DFT results

* Y2Pd2Pb in P4/mbm, neutral Pd-on-Pb antisite, 30-atom cell, from the pure elements: PBEsol formation energy 0.33 eV
* Bi2Sb2SeTe5 in P2/m, sheet, 2 layers: PBE+D3(BJ) mean distance to the nearest neighbour 3.023 Å, height between the outermost atoms 17.52 Å, mean spacing of the layers 10.01 Å
* BiSbSeTe2 in R3m: PBE+D3(BJ) lattice constant a 4.245 Å, lattice constant c 29.36 Å, density 7.230 g/cm³, mean distance to the nearest neighbour 2.981 Å, mean spacing of the layers 9.785 Å
* SSeW in No. 187, bismuth replacing tungsten (next to 6 S), 1 in 8: r2SCAN+rVV10 calculated widest gap near the Fermi level 0.530 eV, calculated gap between filled and empty levels 0.000 eV; vs lab value: SSeW (P3m1): optical gap = 1.89 eV (film, 1 layer, 4 K, reflectance contrast and photoluminescence)
* Al₃As₃In₃P₂Sb in No. 157, zinc replacing aluminum, 1 in 9: r2SCAN+SOC (remark: doubtful: it includes the strain energy of another functional's geometry) substitution energy 1.03 eV
* Cd₂HgSeTe₂(112̄0) slab in No. 156, 6.7 Å film: PBEsol mean distance to the nearest neighbour 2.695 Å, distance between the film's outermost nuclei 5.077 Å, shortest distance between two atoms 2.596 Å
* G-phase Ni₁₆Si₇V₆, germanium replacing silicon (site 2 of 2), 1 in 7: PBE density of states within about 0.4 eV of the Fermi level 0.929 states/eV per atom, spin polarisation near the Fermi level 19.14 %, net spin moment of the cell 7.945 μB, largest spin moment on one atom 0.964 μB
* MnFe2Co2 in Immm, (001) surface, 18.4 Å film: r2SCAN+rVV10 (remark: doubtful) work function 4.61 eV
* NaLiCoAlO4 in Cm: PBE+U electron effective mass 1.60 electron masses
* InSb₃Te₆ in No. 8, 2D slab, 2 layers: PBE+D3(BJ) calculated band gap 0.19 eV
* ordered Cd₀.₅Zn₀.₅Se in No. 26: PBEsol calculated smallest direct gap 0.789 eV; vs lab value: Cd0.5Zn0.5Se (alloy, F-43m): band gap = 2.1 eV (experimental value quoted from Adachi's 2009 compilation)
* AuCu2Sn3 in C2/m: PBEsol volume 19.7 Å³ per atom
* ordered W₀.₅Mo₀.₅(100) slab in No. 65, 11.1 Å film: MACE-MPA-0 (machine-learned potential) surface energy 3.65 J/m²
* CdSe2O5 in C2/c, (001) surface, 13.1 Å film: PBEsol+D3 (remark: doubtful: it includes the strain energy of another functional's geometry) surface energy 0.43 J/m²
* layered CoLiO₂, neutral lithium self-interstitial, 28-atom cell, from the pure elements: PBEsol formation energy 1.13 eV
* MgO in No. 225: PBEsol lattice constant a 4.210 Å, density 3.588 g/cm³, mean distance to the nearest neighbour 2.105 Å, shortest distance between two atoms 2.105 Å; vs lab value: a = 4.2 Å (fcc), density = 3570 kg/m³ (323 to 373 K)
* AgMg in No. 166: optB88-vdW density of states within about 0.4 eV of the Fermi level 0.293 states/eV per atom
* Hf₂S₆Sn in No. 12, 2D slab, 2 layers: r2SCAN+D3(BJ) ionization energy 6.89 eV
* AsIn₃P₂(100) slab in No. 139, 3.9 Å film: LDA (remark: doubtful) density of states within about 0.2 eV of the Fermi level 0.315 states/eV per atom
* LaAgF4 in R-3m, (11-20) surface, 6.2 Å film: HSE06@PBE electron affinity 2.37 eV
* ordered Ge₁.₅Si₁.₅N₄ in No. 174, carbon replacing nitrogen (next to 1 Ge and 2 Si), 1 in 24: PBE lattice constant a 7.909 Å, lattice constant c 3.030 Å, mean distance from the doped site to its 3 nearest neighbours 1.863 Å, change in volume per atom 0.885 %
* WGeSi in Ibam, (100) surface, 12.0 Å film: PBEsol density of states within about 0.2 eV of the Fermi level 0.668 states/eV per atom
* D022 Al₃Ti in No. 139: LDA lattice constant a 3.784 Å, lattice constant c 8.499 Å, density 3.516 g/cm³, mean distance to the nearest neighbour 2.676 Å, shortest distance between two atoms 2.676 Å; vs lab value: a = 3.85, c = 8.59 Å (D0_22), density = 3.4 g/cm³
* CoGa₃(100) slab in No. 136, 9.4 Å film: LDA work function 4.45 eV
* ordered Sn₀.₂₅Si₀.₂₅Ge₀.₅ in No. 115: rev-vdW-DF2 density of states within about 0.4 eV of the Fermi level 0.064 states/eV per atom, energy of mixing from SiGe and SnGe in the F-43m structure 45.56 meV/atom
* GaS, 2D slab: HSE06@PBE electron affinity 3.47 eV
* LiNaSc₂Te₄ in No. 123: PBE elastic constant C44 19.54 GPa
* PdCo2 in P-3m1: PBE density of states within about 0.2 eV of the Fermi level 0.900 states/eV per atom, mean Fermi velocity 3.633 10⁵ m/s, spin polarisation near the Fermi level -62.63 %, largest spin moment on one atom 1.803 μB
* AlInO₃ in No. 12: PBEsol lowest optical phonon at the zone centre (negative if imaginary) 77.20 cm⁻¹, mean electronic relative permittivity 3.698, long-wavelength refractive index (mean over directions) 1.923
* InGaNAs in R3m, neutral As-on-In antisite, 28-atom cell, from the pure elements: r2SCAN (remark: doubtful: it includes the strain energy of another functional's geometry) formation energy 2.64 eV
* GeMgO₆SiZn in No. 146, gallium replacing magnesium, 1 in 4: PBE lattice constant a 4.935 Å, lattice constant c 14.01 Å, mean distance from the doped site to its 6 nearest neighbours 2.162 Å, change in volume per atom 1.788 %
* BaSrPt2Sb6 in Amm2, (110) surface, 10.6 Å film: r2SCAN work function 3.80 eV